DFT results

CHGNet 0.3.0 (machine-learned potential) run on HgZnSSe in R3m, -1% uniaxial strain along [0001] finished: volume = 25.3 Å³/atom
DFT (PBE) run on α-silicon nitride finished: volume = 10.8 Å³/atom [measured: volume 10.49 Å³/atom (diffraction)]
PET-OMat-S (machine-learned potential) run on ordered In0.5Ga1.5O3 in Cm, +2.4% uniaxial strain along [001] finished: volume = 12.0 Å³/atom
DFT (r2SCAN) run on MnVP2 in P-3m1 finished: density of states within about 0.2 eV of the Fermi level = 0.513 states/eV per atom, mean Fermi velocity = 3.049 10⁵ m/s, spin polarisation near the Fermi level = -22.97 %, largest spin moment on one atom = 2.590 μB
DFT (PBE) run on MgZn2O3 in Cmc21, -2% biaxial strain in the (010) plane finished: lattice constant a = 3.233 Å, lattice constant b = 17.40 Å, lattice constant c = 5.153 Å, density = 4.652 g/cm³, mean distance to the nearest neighbour = 1.982 Å, shortest distance from O to its first shell of neighbours = 1.966 Å
DFT (r2SCAN) run on LaFeSi in P4/nmm, -4.5% uniaxial strain along [001] finished: lowest optical phonon at the zone centre (negative if imaginary) = 98.40 cm⁻¹
rev-vdW-DF2 run on WMoS2Se2 in P-6m2, +1.5% biaxial strain in the (0001) plane finished: volume = 19.9 Å³/atom
RPBE run on CsNa4 in Immm finished: theoretical band gap = 0.00 eV
Stillinger-Weber (force field) run on Cd2HgTe3 in I-4m2 finished: lowest optical phonon at the zone centre (negative if imaginary) = 51.93 cm⁻¹
PBE+D3(BJ) run on anti-litharge copper iodide finished: lowest optical phonon at the zone centre (negative if imaginary) = 33.10 cm⁻¹
PBE0@PBE run on Sn2PbSeTe2 in P21/m finished: theoretical band gap = 0.92 eV
PET-OMAD-S (machine-learned potential) run on HgLi5 in P-6m2 (remark: without LO-TO splitting) finished: highest zone-center phonon = 321 cm-1
DFT (r2SCAN) run on NaVNbO4 in C2 finished: largest spin moment on one atom = 2.520 μB
PBE+D3(BJ) run on Pt3S2Se4 in P-3m1, +0.75% uniaxial strain along [11-20] finished: energy relative to the unstrained cell = 0.487 meV/atom, uniaxial stress, positive in tension = 1.075 GPa
DFT (PBEsol) run on nickeline (NiAs) in P63/mmc, +1% biaxial strain in the (10-10) plane finished: volume = 14.0 Å³/atom [measured: unstrained NiAs (P63/mmc): volume 14.07 Å³/atom (diffraction)]
DFT (r2SCAN) run on CdCrF5 in C2/c finished: magnetic moment = 0.00 μB/atom